Computed values

LaPRu (space group P4/nmm, tetragonal) by r²SCAN → mean atomic volume 22.4 Å^3/atom
CRu₂ (space group Pnnm, orthorhombic) by r²SCAN+SOC → mean atomic volume 11.3 Å^3/atom
Na₂O₆TeTi (space group R3, rhombohedral), biaxially strained by -0.8% in the (0001) plane by r²SCAN → mean atomic volume 12.2 Å^3/atom
BiLuO₃ (space group R3̄, rhombohedral), under 2 GPa by PET-OMAD-S (machine-learned potential) → mean atomic volume 14.5 Å^3/atom
Hf₂OTi₂ (space group P4/mmm, tetragonal), uniaxial [110] strain of -1% by PBEsol+U → mean atomic volume 16.1 Å^3/atom
monoclinic lanthanum niobate, uniaxial [001] strain of -1.6% by PBEsol → mean atomic volume 13.5 Å^3/atom [expt.: unstrained LaNbO4 (C2/c): volume 13.95 Å³/atom (diffraction)]
ordered GaP₀.₅As₀.₅ (space group P3m1, trigonal), biaxially strained by +1% in the (0001) plane by PBEsol → mean atomic volume 21.7 Å^3/atom
hexagonal gallium(III) phosphide, biaxially strained by +1.5% in the (112̄0) plane by LDA → mean atomic volume 20.5 Å^3/atom [expt.: unstrained GaP (F-43m): volume 20.24 Å³/atom (diffraction)]
Fr2LuAgBr6 (space group Fm-3m), +1.5% uniaxial strain along [110] by r²SCAN → mean atomic volume 35.5 Å^3/atom
GeSi3C3Sn (space group Amm2) by r²SCAN → mean atomic volume 14.0 Å^3/atom
Br₂CaCl₂Rb₂ (space group I4/mmm, tetragonal) by r²SCAN → mean atomic volume 35.3 Å^3/atom
BaBi₂Sr₂ (space group P3̄m1, trigonal) by PBEsol → mean atomic volume 41.1 Å^3/atom